First-principles data

- α-molybdenum trichloride, -2.4% isotropic strain within the (001) plane: HSE06@PBE calculated energy gap 2.64 eV
- In3AlN4 in C2/m, #12, under uniaxial strain of +1% in the [001] direction: rev-vdW-DF2 calculated energy gap 0.59 eV
- cubic titanium disulfide in Fd-3m, #227, +0.75% isotropic strain within the (001) plane: GFN1-xTB (tight binding) calculated energy gap 0.28 eV [measured: unstrained TiS2 (C6 (CdI2 type), P-3m1): optical gap 0.7 eV (298 K, near-stoichiometric, slightly Ti-rich)]
- AlSb (aluminum antimonide): GW (G0W0 from PBEsol) calculated energy gap 1.66 eV [measured: band gap 1.6 eV]
- Y2Sc3N5 in C2/m, #12, under +1.2% shear between [001] and [010]: WC calculated energy gap 0.00 eV
- CoNi2Ge6 in I4/mmm, #139, lattice parameters set to CoNi2Si6 values: MS2 calculated energy gap 0.00 eV
- 15R-silicon carbide in R3m, #160, -1% isotropic strain within the (0001) plane: HSE06 calculated energy gap 2.84 eV [measured: unstrained SiC (15R, R3m): band gap 3.0 eV (indirect)]
- Sc2InAl3N6 in Amm2, -1% biaxial strain in the (001) plane: PBE+rVV10L calculated energy gap 0.50 eV
- Zn2SeTe in P3m1, #156: HSE06@PBE calculated energy gap 1.21 eV [measured: ZnSe0.5Te0.5 (alloy, F-43m): band gap 2.3 eV]
- Zn2SSe in P3m1, #156: r2SCAN+D3(BJ) calculated energy gap 1.87 eV
- In3GaTe4 in I422, #97, +1.5% isotropic strain within the (110) plane: r2SCAN calculated energy gap 0.30 eV
- PtNiGe2 in P21/m, #11: PBE calculated energy gap 0.00 eV
- SnSi3O8 in Cmmm, #65, lattice parameters set to GeSi3O8 values: PBE calculated energy gap 4.11 eV
- GeGa2Te4, two-dimensional structure: HSEsol calculated energy gap 0.00 eV
- ScGa3O6 in Cm, #8: PW91 calculated energy gap 2.43 eV
- Nb4S6SeTe in P3m1: PBE+D3(BJ) calculated energy gap 0.00 eV
- fluorite-type strontium chloride: GW (G0W0 from PBE) calculated energy gap 7.53 eV [measured: band gap 7.5 eV]
- wurtzite aluminum arsenide in P63mc, #186: PBE0@PBE calculated energy gap 3.02 eV [measured: AlAs (F-43m): band gap 2.16 eV]
- InGaO3 in Cm: GLLB-SC calculated energy gap 2.90 eV [measured: InGaO3 (β-Ga2O3 type, C2/m): band gap 3.3 eV (approximate)]
- InSb4AlN6 in P3m1, #156: r2SCAN calculated energy gap 0.00 eV
- Ca3GeS in Imma, #74: HSE06 calculated energy gap 1.02 eV
- LiC in Immm, +2.4% biaxial strain in the (001) plane: GW (G0W0 from PBE) calculated energy gap 5.67 eV
- TaVO4 in Cmmm, #65, opposite spins on successive (110) layers: PBE calculated energy gap 0.00 eV
- LuLaTe6, two-dimensional structure: PBE calculated energy gap 0.00 eV